{"formula": "Br2Cl3Cs2IS", "sg": "Fmm2", "xc": "PET-MAD-S 1.6 (machine-learned potential)", "shear modulus (Hill average) [GPa]": 7.05, "Young's modulus (Hill average) [GPa]": 17.27, "highest zone-centre vibration of the computed cell [cm⁻¹]": 322.4, "energy of mixing from Cs2SCl4Br2 and Cs2SI4Br2 in the I4/mmm structure [meV/atom]": 15.82, "Poisson's ratio (Hill average)": 0.225, "longitudinal speed of sound in a polycrystal [km/s]": 2.310}
{"formula": "SrMg2F6", "sg": "P-31m", "xc": "DFT-HSE06", "computed smallest direct gap [eV]": 9.466}
{"formula": "KO4TaTl2", "sg": "Cm", "case": "-0.5% biaxial strain in the (001) plane", "xc": "optB86b-vdW", "computed band gap [eV]": 3.0}
{"formula": "BNi", "sg": "I4_1/amd", "xc": "DFT (LDA)", "volume [Å³ per atom]": 8, "experimental value": "BNi (Cmcm): volume = 8.02 Å³/atom (diffraction)"}
{"formula": "La2AgC", "sg": "R-3m", "xc": "HISS", "computed band gap [eV]": 0.0}
{"formula": "Mg4O5Zn", "sg": "I4/m", "xc": "DFT-HSE06", "computed band gap [eV]": 5.2}
{"formula": "MgO2Zn", "sg": "R3m", "case": "-3% uniaxial strain along [11-20]", "xc": "DFT-r2SCAN", "volume [Å³ per atom]": 12}
{"formula": "GeMg2N4Sn", "sg": "Pc", "xc": "DFT-r2SCAN", "mean electronic relative permittivity": 5.053, "long-wavelength refractive index (mean over directions)": 2.248}
{"formula": "Ca3SeC3", "sg": "P-6m2", "xc": "SG4", "mean electron mass [electron masses]": 1.12}
{"formula": "AsRhTi", "sg": "F-43m", "case": "+2% uniaxial strain along [111], other dimensions held", "xc": "SCAN+rVV10", "computed band gap [eV]": 1.1}
{"formula": "CTaTi", "sg": "Cm", "xc": "DFT-r2SCAN", "volume [Å³ per atom]": 13}
{"formula": "AsBaPd", "sg": "P-6m2", "xc": "DFT-HSE06", "density of states within about 0.2 eV of the Fermi level [states/eV per atom]": 0.358, "mean Fermi velocity [10⁵ m/s]": 7.125}
{"formula": "OZn", "sg": "F-43m", "xc": "PET-OMAD-S (machine-learned potential)", "bulk modulus [GPa]": 143, "experimental value": "OZn (P63mc): bulk modulus = 143 GPa"}
{"formula": "Ba2Zn4Al2SiGe", "sg": "Amm2", "xc": "PET-MAD-S 1.6 (machine-learned potential)", "lowest optical phonon at the zone centre (negative if imaginary) [cm⁻¹]": 41.42}
{"formula": "MgGeO3", "sg": "R32", "case": "on the lattice of MgSiO3", "xc": "DFT (LDA)", "computed band gap [eV]": 4.3, "experimental value": "unstrained MgGeO3 (Pbca): optical gap = 5.68 eV (polycrystal, 295 K, diffuse reflectance)"}
{"formula": "Ti2W3", "sg": "R-3m", "xc": "EAM (force field)", "lowest optical phonon at the zone centre (negative if imaginary) [cm⁻¹]": 125.7}
{"formula": "Br3ClS4TiZr", "sg": "P1", "xc": "rVV10", "volume [Å³ per atom]": 25}
{"formula": "CaNiZnSi2", "sg": "I-4m2", "xc": "MS-B86bl", "density of states within about 0.2 eV of the Fermi level [states/eV per atom]": 0.376}
{"formula": "zircon LuO4V", "case": "+2% uniaxial strain along [110], other dimensions held", "xc": "DFT-PBEsol", "energy relative to the unstrained cell [meV/atom]": 2.798, "uniaxial stress, positive in tension [GPa]": 3.482}
{"formula": "Cd2MgTe6Zn3", "sg": "P3m1", "xc": "DFT-HSE06", "lattice constant a [Å]": 4.475, "lattice constant c [Å]": 22.05, "density [g/cm³]": 5.259, "mean distance to the nearest neighbour [Å]": 2.718}
{"formula": "AuPd2", "sg": "Fm-3m", "xc": "rev-vdW-DF2", "volume [Å³ per atom]": 19}
{"formula": "CuSbTe2", "sg": "Pnma", "xc": "DFT-PBEsol", "bulk modulus [GPa]": 43}
{"formula": "Cu3Zn", "sg": "Pmm2", "xc": "DFT-r2SCAN", "density [g/cm³]": 8.926, "mean distance to the nearest neighbour [Å]": 2.550, "lattice constant a [Å]": 2.567, "lattice constant b [Å]": 4.185, "lattice constant c [Å]": 4.434, "mean distance from the Zn site to its 12 nearest neighbours [Å]": 2.565}
{"formula": "CoCu5", "sg": "P4/mmm", "xc": "DFT-HSE06", "energy of formation [eV per atom]": 0.0}
{"formula": "SeTa2", "sg": "P4/nmm", "case": "+1% biaxial strain in the (001) plane", "xc": "DFT (LDA)", "volume [Å³ per atom]": 18, "experimental value": "unstrained SeTa2 (P4/nmm): volume = 18.67 Å³/atom (diffraction)"}
{"formula": "CdHg3S5Sn", "sg": "R3m", "xc": "DFT-r2SCAN", "energy of formation [eV per atom]": -0.3}
{"formula": "In2Ga3P3Se3", "sg": "Pmm2", "case": "on the lattice of In2Ga3P3S3", "xc": "AM05", "computed band gap [eV]": 0.6}
{"formula": "Ga2Te2BrI", "sg": "Cm", "xc": "optPBE-vdW", "computed smallest direct gap [eV]": 0.878}
{"formula": "Zr4TiGa", "sg": "P4/mmm", "xc": "DFT-r2SCAN", "density of states within about 0.4 eV of the Fermi level [states/eV per atom]": 1.142}
{"formula": "As2NiPt", "sg": "P-3m1", "xc": "DFT (LDA)", "density of states within about 0.2 eV of the Fermi level [states/eV per atom]": 0.533, "mean Fermi velocity [10⁵ m/s]": 6.015}
{"formula": "Al4As2NSb", "sg": "I-4", "case": "on the lattice of Ga4NAs2Sb", "xc": "DFT (LDA)", "remark": "without LO-TO splitting", "top optical phonon [cm⁻¹]": 548}
{"formula": "NiAs-type PtSn", "case": "+0.8% biaxial strain in the (11-20) plane", "xc": "PET-OMAD-S (machine-learned potential)", "energy relative to the unstrained cell [meV/atom]": 1.489, "mean in-plane stress, positive in tension [GPa]": 1.467}